At the r2SCAN level, an Al_C center in K2MgC2O6 (space group R-3m, #166) (1 in 8) (remark: doubtful: the moment doesn't fit the electron count, so bands are partly filled on this k-mesh) shows a calculated largest Eg near the Fermi energy of 4.838 eV and a calculated highest occupied to lowest unoccupied eigenvalue gap of 0.000 eV.
At the r2SCAN level, a Mg_i^0 center in RbMg4Bi3 (space group P4/mmm, #123) (32-atom cell) shows a maximum atomic displacement in the host lattice of 0.089 Å.
At the r2SCAN level, the (110) facet of Li2NiIn (space group F-43m, #216) (4.3 Å film) shows a work function of 3.6 eV.
According to HSE06, La2Ru2SnSi (space group P4mm) has a calculated bandgap energy of 0.0 eV.
At the MS1 level, Ba3Cu2Si4 (space group C2/m, #12) shows a mean density of states in a window of roughly ±0.4 eV centred on EF of 0.501 states/eV per atom.
According to r2SCAN, a V_N^0 center (next to 3 Mo, 1 Ta and 2 W) in TaWMo2N4 (space group C2, #5) (24-atom cell) has a mean radial displacement of the defect's first coordination shell (positive outward) of -0.009 Å and a maximum atomic displacement in the host lattice of 0.056 Å.
At the BEEF-vdW level, P substituting for Ge (next to 2 Ge and 2 Sn) in SnGe (space group P-4m2) (1 in 16) shows a mean density of states in a window of roughly ±0.4 eV centred on EF of 0.176 states/eV per atom.
According to r²SCAN+D4, Cu2Te2O5Cl2 (space group P-4) (remark: not the ground state) has a maximum site-projected spin moment of 0.659 μB. As measured, Cu2Te2O5Cl2 (P-4) has an ordered moment of 0.67 μB (single crystal, for Cu, 1.5 K, single-crystal neutron diffraction).
According to PBEsol, an Au_Cu center in stannite-type Cu2CdGeTe4 (10% Au) has a calculated highest occupied to lowest unoccupied eigenvalue gap of 0.000 eV.
At the DD-RSH-CAM level, Re substituting for Cd in zinc-blende CdTe (space group F-43m) (1 in 16) (remark: doubtful) shows a net spin magnetization integrated over the cell of 1 μB and a maximum site-projected spin moment of 0.022 μB.
According to r2SCAN, BaGaAlS4 (space group P4/nbm, #125) has a mean atomic volume of 26 Å3/atom.
According to r2SCAN, a V_Te^0 center (next to 4 Hg) in ordered Cd0.25Hg0.75S0.5Te0.5 (space group Amm2, #38) (32-atom cell, from the pure elements) has a ΔEf of 1.4 eV.
At the optB86b-vdW level, Ca2Rh (space group I4/mcm) (remark: doubtful: it includes the strain energy of another functional's geometry) shows an enthalpy of formation of -0.3 eV per atom.
At the PBEsol level, Ca5Mg4Y (space group P4/mmm, #123) shows a compression modulus of 26 GPa.
At the HSE06 level, Ti2ZrMoC4 (space group R3m) shows a calculated bandgap energy of 0.0 eV.
According to HSE06+D3(BJ), a sheet of MgZnBi (space group C2/m) (3 layers) has a work function of 4.0 eV.
According to HSE06, ordered Ga0.125Al0.875P0.875As0.125 (space group Cm, #8) (remark: doubtful: it includes the strain energy of another functional's geometry) has an enthalpy of formation of -0.7 eV per atom.
At the HSE06 level, the (010) facet of Sc2SbBi (space group Pbcm, #57) (3.6 Å film) (remark: doubtful: it includes the strain energy of another functional's geometry) shows an E_surf of 0.7 J m-2.
According to PET-MAD-S 1.6 (machine-learned potential), V4WSn (space group Cmmm, #65) has a compression modulus of 192 GPa.
At the r²SCAN+SOC level, the (001) facet of Sc2Zr2N3 (space group C2/m, #12) (5.4 Å film) shows a calculated bandgap energy of 0.0 eV.
According to HSE06, the (100) facet of PtNi2 (space group C2/m, #12) (3.9 Å film) has a magnetic moment of 1.0 μB per atom.
According to HSE06, the (010) facet of ordered K0.5Na0.5C (space group Pnma, #62) (5.4 Å film) has an E_surf of 0.4 J m-2.
At the r2SCAN level, the (10-10) facet of MgAu4CuAl2 (space group R-3m, #166) (3.9 Å film) shows an E_surf of 1.1 J m-2.
According to r2SCAN, the (010) facet of ordered In0.5Ga0.5P (space group Cm, #8) (4.0 Å film) has an EA of 3.6 eV.